Computed values

Crystal & Symmetry & Theory & Remark & Bulk modulus [GPa] & measured \\
\hline
iron germanide (Fe$_{3}$Ge$_{2}$) & P$\bar{6}$m2 & PET-OMat-S (machine-learned potential) & - & 133 & - \\
rock-salt NbC & Fm$\bar{3}$m & PET-MAD-S 1.6 (machine-learned potential) & - & 213 & bulk modulus 296 GPa \\
tungsten molybdenum sulfide (W$_{2}$MoS$_{9}$) & Cmmm & PET-OMAD-S (machine-learned potential) & - & 74 & - \\
CsCl-type AgLa & Pm-3m & DFT (PBE) & - & 51 & bulk modulus 48.9 GPa (270 K, from measured elastic constants) \\
B1 CrN & - & PET-OMat-S (machine-learned potential) & not the ground state & 200 & bulk modulus 257 GPa (powder, 300 K, synchrotron X-ray diffraction in a large-volume press) \\
scandium indium aluminum oxide (ScInAl$_{2}$O$_{6}$) & R3 & DFT (PBEsol) & - & 186 & - \\
indium scandium nitride (In$_{5}$ScN$_{6}$) & P31m & PET-MAD-S 1.6 (machine-learned potential) & - & 136 & - \\
Ti3VSi4 & Pmmm & MACE-MPA-0 (machine-learned potential) & - & 138 & - \\